formula	space group	theory	volume per atom [Å³ per atom]	lab value
TaP₄	No. 15	DFT (r2SCAN)	17.3	-
ZnWO₄	No. 14	DFT (r2SCAN)	11.1	ZnWO4 (P2/c): volume = 11.07 Å³/atom (293 K, diffraction)
K3MoH8	I-42m	DFT (r2SCAN)	13.7	-
YMg₄Pd₅	No. 123	DFT (r2SCAN)	16.9	-